DFT results

C14H8S2 (P2_1/c, #14) | GW (G₀W₀@PBEsol) | calculated electronic band gap: 4.32 eV
gamma′-Co3Ti | r2SCAN (remark: doubtful) | K0: 200 GPa
Sc3RuCoAl3Ga (P-6) | r2SCAN | a: 7.330 angstrom | c lattice constant: 3.218 angstrom | crystallographic density Dx: 4.940 g/cm³ | average nearest-neighbor distance ⟨dNN⟩: 2.597 angstrom
Cu2Al3 (P-3m1), +2.4% uniaxial strain along [1-100] | WC | electronic DOS in a window of about ±0.2 eV centered on the Fermi energy: 0.274 states/eV per atom
Co-Ir-Al compound CoIrAl (F-43m, #216), spins up-up-down | PBEsol | average nearest-neighbor distance ⟨dNN⟩: 2.469 angstrom
CH3N3O2Se (P-1), at 2 GPa | rVV10 (remark: without LO-TO splitting) | top zone-centre optical mode: 3113 1/cm
C10H8Br2Cl2N2Pd (P-1, #2), at 2 GPa | TASK (remark: doubtful) | conduction-band effective mass: 8.98 m_e
Cs2MgCoAg2S4 (C222) | r2SCAN | energy at which optical absorption first reaches 10 per micrometre: 3.290 eV | R(589 nm): 16.14 % | refractive index n (λ = 589 nm): 2.321 | 589 nm extinction coefficient: 0.202 | refractive index n (λ = 193 nm): 1.876 | 193 nm extinction coefficient: 1.376
Nb-Ti-Mo compound Nb2TiMo (P4/mmm, #123), on the lattice of Nb2WMo | r2SCAN | K0: 185 GPa
zirconium hafnium aluminum nitride Zr4HfAlN6 (C2/m, #12), +1% biaxial strain in the (001) plane | HISS | volume per atom: 12.9 A^3/atom
C10H14O4Pt (P-1, #2), at 1.5 GPa | HSE06+D3 | volume per atom: 8.5 A^3/atom [measured: C10H14O4Pt (P-1) at ambient pressure: volume = 9.54 Å³/atom (200 K, diffraction)]
copper tin oxide Cu6SnO8 (Fm-3m, #225) | MACE-MPA-0 (machine-learned potential) | volume per atom: 13.4 A^3/atom
copper vanadium oxide CuV2O6 (P-1, #2), +2% uniaxial strain along [001] | PBEsol+DMFT | long-time d-shell moment in the paramagnet (maximum over sites): 0.805 μ_B | largest unscreened (instantaneous) d-shell local moment: 0.934 μ_B
Al4Ga2AsSb5 (P3m1, #156) | HSE06 | conduction-band effective mass: 0.11 m_e
Zr-W-Ni compound Zr2W3Ni (C2, #5), at 8 GPa | HSE06 | volume per atom: 16.4 A^3/atom
Sr5Ag (P4/mmm) | r²SCAN+D3(BJ)-ATM | ΔEf: -0.06 eV atom⁻¹